Calculated properties

zirconium germanide ZrGe [P6₃/mmc], started as NiAs type / SOGGA / volume: 21 A^3/atom
Ag / rMS-RPBEl / calculated Eg: 0.0 eV; vs measured: band gap 0 eV (a metal, no gap)